We ran r2SCAN on Ba6Mg11F34 [P-1] and found that its electron DOS effective mass is 0.52 m_0, its effective density of states at the conduction band edge at 300 K is 9.4e+18 cm^-3, its CB1–CB2 separation is 1.04 eV, its hole DOS effective mass is 19 m_0, its valence band effective density of states N$_v$ at 300 K is 2.1e+21 cm^-3 and its energy separation ΔE to the next valence band is 0.35 eV. We ran r2SCAN on ScTi$_2$Se$_4$ [C2/m] and found that its enthalpy of formation is -1.55 eV per atom. Experiment gives AgGaSeS (alloy, I-42d) a band gap of 2.33 eV (nanostructure, UV-vis absorption edge extrapolation). We ran r2SCAN + SOC on AgGaSeS [I212121] and found that its r2SCAN band gap with spin-orbit coupling is 1.23 eV. When tetragonal Ga2 Hf1 Ti1 [P4/mmm] is calculated with r2SCAN, the average partial charge on hafnium by Bader partitioning is 0.95 e, the average partial charge on titanium by Bader partitioning is 0.95 e and the average partial charge on gallium by Bader partitioning is -0.95 e.